According to r²SCAN, monoclinic Cs2RbTl3I6 (space group C2/m) ((001)-plane biaxial strain: -3.6%) has a volume of 48.4 Å³ per atom. At the PBEsol level, monoclinic Bi3As5Te6 (space group Pm) ((001)-plane biaxial strain: +1%) shows a volume of 28.5 Å³ per atom. According to PBEsol, hexagonal Fe3Sn2Ge (space group P6/mmm) (parallel spin configuration) has a volume of 16.2 Å³ per atom. At the HISS level, hexagonal FePdNi (space group P-6m2) shows a volume of 13.4 Å³ per atom. At the HSE06 level, BaCa3Rh6Cu2 (space group R3m) (-2.4% uniaxial strain along [0001]) shows a volume of 17.8 Å³ per atom. At the vdW-DF2 level, monoclinic TiNbSe2Te2 (space group C2/m) shows a volume of 28.4 Å³ per atom. According to MACE-MPA-0 (machine-learned potential), rhombohedral Nb2V3Mo2 (space group R-3m) has a volume of 15.5 Å³ per atom. According to HSE06, orthorhombic Sr2Au3Ag4 (space group Fmmm) has a volume of 22.2 Å³ per atom. According to MACE-MPA-0 (machine-learned potential), rhombohedral Pb5SnZnSe7 (space group R3m) has a volume of 28.4 Å³ per atom. According to r²SCAN, monoclinic ordered PbHgS0.5Te1.5 (space group C2/m) has a volume of 30.6 Å³ per atom. According to PBEsol, tetragonal Sr2Zn3Ga4Pb (space group P-4m2) has a volume of 21.5 Å³ per atom. At the PBEsol level, TaCr8 (space group I4/mmm) shows a volume of 11.9 Å³ per atom. At the PET-OMat-S (machine-learned potential) level, NiIr2Se4 (space group C2/m) shows a volume of 18.7 Å³ per atom. According to PET-OMat-S+D3(BJ) (machine-learned potential), cubic Xe (space group Im-3m) has a volume of 63.7 Å³ per atom. At the HISS level, trigonal Nb2Ta3Mo4 (space group P-3m1) shows a volume of 16.6 Å³ per atom. According to r²SCAN, monoclinic Cs2BaGe2Te4 (space group C2/m) has a volume of 40.5 Å³ per atom. According to PET-OMat-S (machine-learned potential), tetragonal Ni2TaAl (space group P4/mmm) has a volume of 13.1 Å³ per atom. According to r²SCAN, monoclinic Zr8Ir5RhNi2 (space group Cm) has a volume of 18.0 Å³ per atom. According to HSE06, rhombohedral ordered Cs0.5K0.5O4Br0.5Cl0.5 (space group R3m) has a volume of 18.7 Å³ per atom. At the HSE06+D3 level, CaAu2GeS2Se2 (space group C2) shows a volume of 25.1 Å³ per atom. At the HSE06 level, CaBi2HfO6 (space group P-6m2) shows a volume of 15.6 Å³ per atom. According to PBEsol, monoclinic Ti2Nb4Mo8AlAg (space group C2/m) (uniaxially strained by +1.6% along [100]) has a volume of 15.9 Å³ per atom. According to PBEsol, orthorhombic SrV10O15 (space group Cmce) has a volume of 9.7 Å³ per atom. As measured, it has a volume of 10.29 Å³/atom (diffraction). According to HSE06+D3, monoclinic TlInCl6 (space group C2) ((001)-plane biaxial strain: -2.4%) has a volume of 27.7 Å³ per atom. According to PBEsol, tetragonal ZrMnRh2 (space group P4/mmm) has a volume of 15.2 Å³ per atom. At the SevenNet-l3i5 (machine-learned potential) level, trigonal ordered In0.5Sc0.5N (space group P-3m1) (P-3m1-type order, 25% pairs of dissimilar atoms) shows a volume of 14.5 Å³ per atom. At the PBE+U level, BaCr2As2O8 (space group P1) shows a volume of 16.6 Å³ per atom. At the HSE06 level, inverse perovskite Ca3SnO ((110)-plane biaxial strain: -1.5%) shows a volume of 22.0 Å³ per atom. Measurements on unstrained Ca3SnO (Pm-3m) find a volume of 22.59 Å³/atom (diffraction). According to r²SCAN, tetragonal Ta3Nb2Rh (space group P4/mmm) ((001)-plane biaxial strain: -1.5%) has a volume of 17.0 Å³ per atom. According to MS2, hexagonal PdTe (space group P6_3mc) (remark: doubtful: it relaxed to a cell whose proportions differ from the given one's by over 8%) has a volume of 24.6 Å³ per atom. Experiment gives PdTe (P63/mmc) a volume of 21.17 Å³/atom (diffraction). At the SevenNet-0 (machine-learned potential) level, tetragonal Ti4FeAu3 (space group P4/mmm) shows a volume of 16.1 Å³ per atom. At the PBEsol level, Sr4Sc2C (space group I41/amd) (at 3 GPa) shows a volume of 30.7 Å³ per atom.